Computed values

According to MACE-MPA-0 (machine-learned potential), CdHgZn2S4 in R3m has an enthalpy of formation of -0.57 eV/atom.
At the DFT (LDA) level, dhcp Al in P63/mmc shows a DOS within ~0.4 eV of EF of 0.409 states/eV per atom.
According to LAK, NbPO5 in P4/nmm has an electron band mass of 1.78 m_0.
According to DFT (r2SCAN), V(Mo)[0] (site 2 of 2) in monoclinic W3AlMo2N6 in Cm (cell size N_atoms = 36) has a DOS within ~0.4 eV of EF of 0.325 states/eV per atom.
At the PBEsol+SOC level, orthorhombic Hf3Ta2C5 in Immm (remark: doubtful: it includes the strain energy of another functional's geometry) shows an enthalpy of formation of -0.89 eV/atom.
According to revTPSS, V(B)[0] (site 2 of 3) in ω-WB2 (supercell size: 48 atoms, chemical potential limit: B-rich) (remark: doubtful: it includes the strain energy of another functional's geometry) has a defect formation enthalpy ΔHf of -0.25 eV.
At the MACE-MPA-0 (machine-learned potential) level, Cd(Ga) in cubic AlGa3Sb4 in P-43m (1 in every 12 substituted) shows a substitution energy of 0.35 eV.
According to r2SCAN+rVV10, hexagonal ReFe3 in P63/mmc has a DOS within ~0.4 eV of EF of 0.885 states/eV per atom.
According to DFT (PBEsol), O(B) in orthorhombic V5B2Si in Fmmm (1 in every 8 substituted) has a substitution energy of -0.75 eV.
At the DFT (LDA) level, a neutral Ta vacancy (site 3 of 4) in Ta5NbN6 in Cm (24-atom cell) (remark: doubtful) shows a DOS within ~0.4 eV of EF of 0.244 states/eV per atom.
At the DFT (PBEsol) level, the (001) surface of B1 LaAs (film thickness 9.2 Å) shows a vacuum work function of 3.70 eV.
According to PBE+D3(BJ), a 2D slab of monoclinic Ti2Cl3Br3 in Cm (1L) has a maximum local spin moment of 0.836 Bohr magnetons.
Measurements on FeRh (Pm-3m) find an ordered moment of 3 μB (CsCl structure, for Fe, neutron scattering). At the DFT (PBE) level, B2 FeRh in Pm-3m shows a DOS within ~0.4 eV of EF of 1.002 states/eV per atom, a spin polarisation in the vicinity of the Fermi level of -54.65 % and a maximum local spin moment of 3.104 Bohr magnetons.
According to rSCAN, Al substituting for Si in Si4Ge3C in P-43m (12.5% Al) has a DOS within ~0.4 eV of EF of 0.185 states/eV per atom.
Experimentally, GaAlO3 (alloy, R-3c) has a band gap of 6.45 eV (film, XPS energy-loss onset). At the HSE06@PBE level, the (0001) surface of rhombohedral GaAlO3 in R-3 (film thickness 13.3 Å) shows a calculated bandgap of 5.57 eV.
According to DFT (PBE), triclinic GeC3Si16 in P1 has an enthalpy of formation of 0.15 eV/atom.